Calculated properties

* Mo (molybdenum), (110) slab, 6.6 Å thick layer: DFT (r2SCAN) work function 4.71 eV; vs measured: work function = 4.95 eV ((110) face)
* HfSeTe, Sb_Se center in a sheet, with 14.3% antimony: DFT-PBEsol density of states within about 0.4 eV of the Fermi level 0.214 states/eV per atom
* delafossite copper indium oxide (space group R-3m), (11-20) slab, 8.4 Å thick layer: DFT-PBE electron affinity 4.37 eV
* MoSeTe (space group P-3m1), sheet, 2 layers: DFT (LDA) ionization energy 5.83 eV
* ZrNCl (space group R-3m): r2SCAN+D3(BJ) hole mass (harmonic mean over directions) 0.962 m_e
* 1T-SnSe2 (space group P-3m1), sheet, 2 layers: PBEsol+D3 electron affinity 5.29 eV; vs measured: SnSe2 (P-3m1): electron affinity = 5.18 eV (n-type)
* Ba3SrZr4O12 (space group Pm): DFT-PBE volume 14.9 Å³ per atom
* ScAl3N4 (space group Pm-3m): DFT (LDA) volume 9.0 Å³ per atom
* tetragonal Al2NP (space group P-4m2), (100) slab, 12.4 Å thick layer: DFT (r2SCAN) electron affinity 4.02 eV
* AlGa3B2P6 (space group Pm), neutral P-on-Ga antisite (site 2 of 3), 24-atom cell: DFT-PBE mean outward shift of the defect site's first shell of neighbours -0.012 Å, largest shift of a host atom 0.173 Å
* MnPtSe2S2, sheet: DFT (LDA) electron affinity 5.62 eV
* InGa2As2Sb (space group Cm), Zn substituting for Ga, under -1% of biaxial strain in the (001) plane (on the ordered crystal's own axes), 1 in 10: DFT (r2SCAN) substitution energy 0.27 eV
* Pt (platinum), (001) slab, 3.9 Å thick layer: DFT (r2SCAN) mean distance to the nearest neighbour 2.718 Å, distance between the film's outermost nuclei 1.873 Å, shortest distance between two atoms 2.718 Å
* WVO4 (space group Cmmm), (100) surface, 10.0 Å film: DFT-PBE magnetic moment 0.28 μB per atom
* MAX-phase Ti2AlN, O_i^0 center, 32-atom supercell, referenced to the pure elements: DFT-PBEsol formation energy -3.25 eV
* hexagonal WAl5 (space group P6_322), Va_Al^0 center (site 2 of 3), Al-rich limit, 36-atom supercell: PET-MAD-S 1.6 (machine-learned potential) formation energy 1.61 eV
* orthorhombic C (carbon) (space group Fmmm): rVV10 computed band gap 0.00 eV; vs measured: C (diamond, Fd-3m): band gap = 5.47 eV (300 K)
* CaF2, (010) film, about 8 Å thick: DFT-PBE ionization energy 7.96 eV
* trigonal ordered In0.5Ga0.5Se (space group P3m1), sheet, 2 layers thick: r2SCAN+D3(BJ) hole mass (harmonic mean over directions) 1.915 m_e
* Fe2Pt8Co5Ni (space group I-42m): DFT-PBE volume 13.6 Å³ per atom
* Ge2SeS3 (space group P1): DFT (r2SCAN) computed band gap 2.32 eV
* monoclinic ScInS3 (space group Cm), (010) slab, 5.7 Å thick layer: PET-OMat-S (machine-learned potential) surface energy 0.42 J/m²
* orthorhombic ordered Zr0.5Ti0.5O2 (space group Pmn2_1), (100) slab, 7.8 Å thick layer: DFT (r2SCAN) (remark: doubtful: it includes the strain energy of another functional's geometry) surface energy 0.54 J/m²
* orthorhombic MgSn4GeO6 (space group Pmm2): HSEsol computed band gap 0.59 eV
* orthorhombic MoSSe (space group Pnma), sheet, 3 layers thick: rVV10 cleavage energy 0.46 J/m²
* InGa7As8 (space group P1), neutral Ga vacancy (site 3 of 7), 32-atom cell, from the pure elements: PBEsol+D3 (remark: doubtful: it includes the strain energy of another functional's geometry) formation energy 2.99 eV
* tetragonal ordered In0.5Ga0.25Al0.25P (space group I-4), Va_In^0 center (site 1 of 2), 32-atom supercell, referenced to the pure elements: DFT-PBEsol formation energy 4.18 eV
* Au (gold), (001) slab, 4.1 Å thick layer: rSCAN density of states within about 0.2 eV of the Fermi level 0.348 states/eV per atom
* tetragonal BaSrTiO4 (space group I4mm): rigid-ion Morse (force field) lowest optical phonon at the zone centre (negative if imaginary) 101.1 cm⁻¹
* c-boron phosphide, (110) slab, 6.4 Å thick layer: DFT (r2SCAN) surface energy 2.08 J/m²
* In2PSb (space group R3m): DFT-PBEsol density of states within about 0.2 eV of the Fermi level 0.047 states/eV per atom
* 1T-hafnium diselenide, sheet, 2 layers thick: PBE+D3(BJ) ionization energy 5.45 eV